DFT results

Pd$_{6}$Pt$_{2}$Mn (No. 12) by DFT (PBEsol) (remark: not the ground state) -> net magnetic moment μ 0.52 Bohr magnetons per atom
NiCo$_{2}$Rh (No. 139), (100) slab, 7.1 Å film by DFT (r2SCAN) -> net magnetic moment μ 1.46 Bohr magnetons per atom
Sn$_{2}$Pt$_{3}$CoU$_{4}$ (No. 38) by r2SCAN+SOC (remark: doubtful) -> net magnetic moment μ 0.76 Bohr magnetons per atom
neptunium diantimonide (NpSb$_{2}$) (No. 64) by DFT (r2SCAN) -> net magnetic moment μ 1.24 Bohr magnetons per atom
PuOI (No. 129), isolated sheet, 2 layers by rev-vdW-DF2 -> net magnetic moment μ 1.67 Bohr magnetons per atom
NiCo$_{3}$Rh$_{2}$ (No. 156) by DFT (PBEsol) -> net magnetic moment μ 1.04 Bohr magnetons per atom
CoMn$_{5}$ (No. 65), (100) slab, 3.5 Å film by LDA+SOC -> net magnetic moment μ 2.92 Bohr magnetons per atom
CuPd$_{6}$Fe$_{2}$ (No. 69) by DFT (r2SCAN) -> net magnetic moment μ 0.96 Bohr magnetons per atom
Gd$_{2}$CCl (No. 166) by PBEsol+SOC -> net magnetic moment μ 3.52 Bohr magnetons per atom
Pt$_{5}$MnP (No. 123) by hybrid DFT (HSE06) -> net magnetic moment μ 0.70 Bohr magnetons per atom [lab value: saturation moment per atom 0.6414 μB (layered tetragonal, single crystal, in a saturating field, 2 K, magnetisation)]
MnCaAsH (No. 129), (100) slab, 3.8 Å film by DFT (PBEsol) -> net magnetic moment μ 0.84 Bohr magnetons per atom
Al$_{2}$Fe$_{8}$Si (No. 12), (001) slab, 5.3 Å film by N12 -> net magnetic moment μ 1.53 Bohr magnetons per atom
Sn$_{4}$Cu$_{6}$Pd$_{5}$Co (No. 69) by DFT (PBEsol) -> net magnetic moment μ 0.08 Bohr magnetons per atom
TiCrSiN (No. 160), (11$\bar{2}$0) slab, 4.3 Å film by DFT (PBEsol) -> net magnetic moment μ 0.09 Bohr magnetons per atom
double perovskite IrZnLa$_{2}$O$_{6}$, (010) slab, 11.5 Å film by vdW-DF-C09 -> net magnetic moment μ 0.10 Bohr magnetons per atom
lanthanum ferrite (LaFeO$_{3}$) (No. 167), (11$\bar{2}$0) slab, 5.4 Å film by LDA+SOC -> net magnetic moment μ 0.70 Bohr magnetons per atom